DFT results

Task: estimate the PBEsol result for inverse Heusler Mn₂CoGe (remark: doubtful).
Answer: magnetic moment per atom 0.75 μ_B/atom
In experiments on it, the saturation moment per atom is 0.7475 μB (polycrystal, 5 K, SQUID).